SevenNet-0 (machine-learned potential) run on LiBiTi2O6 [R3], -1% biaxial strain in the (0001) plane finished: strain energy = 1.698 meV/atom, mean in-plane stress σ_∥ (positive = tensile) = -2.336 GPa
GFN1-xTB (tight binding) run on Ti3VC2N2 [R3m, #160] finished: cell volume per atom = 9 Å³/atom
PET-MAD-S 1.6+D3(BJ) (machine-learned potential) run on HgZn5Te6 [Cm, #8], (100)-plane biaxial strain: -3% finished: strain energy = 16.65 meV/atom, mean in-plane stress σ_∥ (positive = tensile) = -3.138 GPa
PBEsol run on Mn2NiCuSb2 [R3m, #160], under uniaxial strain of +0.8% in the [0001] direction finished: total magnetic moment per atom = 1.4 μB per atom
WC run on cubic BaZrO3 [Pm-3m, #221], P = 8 GPa, initial space group P4mm finished: calculated minimum vertical band gap = 3.385 eV; vs lab value: BaZrO3 (cubic perovskite, Pm-3m) at ambient pressure: smallest direct gap = 4.89 eV (UV-visible transmittance)
LDA run on NaZn2 [P6/mmm, #191], 16 GPa (remark: doubtful) finished: mean magnitude of the group velocity on the Fermi surface = 9.980 10⁵ m/s
PBEsol run on CoPtNi2 [P2/m, #10] finished: total magnetic moment per atom = 0.8 μB per atom
PBEsol run on Rb2Cu2Cl3Br3 [Cm], -1% uniaxial strain along [100] finished: electronic density of states near the Fermi level (within about 0.2 eV) = 0.651 states/eV per atom
PBEsol run on MgLaYO4 [I4mm, #107], 4 GPa finished: cell volume per atom = 12 Å³/atom
r2SCAN run on ordered TiVSi1.5Ge0.5 [Pm, #6] finished: cell length a = 4.906 angstrom, b-axis length = 3.591 angstrom, unit-cell parameter c = 6.873 angstrom, calculated density = 5.175 g/cm³, mean NN distance = 2.454 angstrom, β (conventional cell) = 110.1 degrees
MEAM (force field) run on Ni2Cu5 [R-3m, #166] finished: Hill shear modulus = 61.71 GPa, VRH-averaged elastic modulus E = 163.4 GPa, single-crystal elastic constant C11 = 262.1 GPa, single-crystal elastic constant C12 = 112.3 GPa, single-crystal elastic constant C13 = 89.99 GPa, single-crystal elastic constant C33 = 281.3 GPa
PET-OMat-S (machine-learned potential) run on Ru2FeSn [Fm-3m, #225] finished: Hill shear modulus = 83.86 GPa, VRH-averaged elastic modulus E = 220.6 GPa, single-crystal elastic constant C11 = 282.6 GPa, single-crystal elastic constant C12 = 157.3 GPa, single-crystal elastic constant C44 = 102.0 GPa, Poisson's ratio (Voigt–Reuss–Hill average) = 0.315